Formula; Space group; Theory; net magnetization [μB/atom]; lab value
hexagonal Co4YSi; P-6m2, hexagonal; r2SCAN; 0.91; Co4YSi (alloy, P6/mmm): saturation moment per atom 0.4491 μB (5 K, SQUID saturation magnetisation)